Computed values

* TlBiSe2 (space group R-3m): r2SCAN+rVV10 shear modulus 23 GPa, modulus of elasticity 58 GPa
* cubic pyrochlore Ca2Ta2O7: r²SCAN mean atomic volume 13 Å³/atom; vs expt.: volume = 12.67 Å³/atom (diffraction)
* Er2InSe (space group Cmcm): r2SCAN+rVV10 enthalpy of formation -1.3 eV atom⁻¹
* GdCoGe2 (space group Cmcm): r²SCAN B0 110 GPa
* Th2AsON (space group P3m1): HSE06 with spin-orbit coupling where it matters, over all directions effective mass of electrons 0.77 m_0
* Sr3MgSi2O8 (space group C2/c): r²SCAN mean atomic volume 13 Å³/atom; vs expt.: Sr3MgSi2O8 (P21/c): volume = 12.78 Å³/atom (diffraction)
* LaNi4B(10-12) surface (space group P6/mmm), no spin: r2SCAN+rVV10 work function φ 3.8 eV
* HfSe5 (space group Cmcm): r2SCAN+rVV10 B0 31 GPa
* Ir2Ga5(110) surface (space group C2/c): r²SCAN work function φ 4.5 eV
* CNS2F5 (space group P-1): r2SCAN+rVV10 hole polaron level above the VBM 1.00 eV, STH binding energy 0.43 eV, hole polaron hopping barrier 0.186 eV
* MgZr8(111) surface (space group Cmcm): r²SCAN surface formation energy 1.7 J/m2
* wurtzite-stannite Cu2CdSiS4: r²SCAN ε∞ (r2SCAN) 6.75
* Sr4AuZn3 (space group P4/mmm), (104) surface: RPBE RPBE molecular adsorption energy of N2 -0.11 eV
* MnPtAl(10-12) surface (space group P63/mmc): r²SCAN work function φ 4.5 eV
* Hf2VFeAl2 (space group Amm2): r²SCAN B0 128 GPa
* CuCd2GaSe4 (space group I-4): r2SCAN+rVV10 enthalpy of formation -0.6 eV atom⁻¹
* Nd2NiRu(100) surface (space group P21/m), no spin: r²SCAN surface formation energy 0.8 J/m2
* Hf5Sn4 (space group P63/mcm): r²SCAN B0 119 GPa
* α-Fe2SiO4: r2SCAN+U mass density 4.37 g cm⁻³, ΔE vs. competing phases -21 meV atom⁻¹; vs expt.: density = 4.392 g/cm³ (fayalite, 298 K, specific gravity)
* NaBa7(O2)8 (space group I4mm): PBEsol enthalpy of formation -1.8 eV atom⁻¹
* NaAl(CO3)(OH)2 (space group Imma): r²SCAN enthalpy of formation -2.0 eV atom⁻¹; vs expt.: formation enthalpy = -1963 kJ/mol (powder, 298 K, HCl solution calorimetry)
* NaSb(100) surface (space group P21/c): the study of adsorption in HSE06 (starting from r2SCAN+rVV10's structures) E_ads of CO (HSE06) -0.16 eV
* HoFeI (space group R-3m): r2SCAN+rVV10 (remark: 4f moments left out; the magnetic order is undecided) largest site-resolved magnetic moment 1.77 Bohr magnetons, magnetisation μ0M 0.17 T, spin polarization ratio at the Fermi energy (absolute value) 65 %, E(lowest non-FM order) − E(FM) 0.0 meV per magnetic atom
* CaCdW2O8 (space group I-4): HSE06 computed band-gap energy 4.7 eV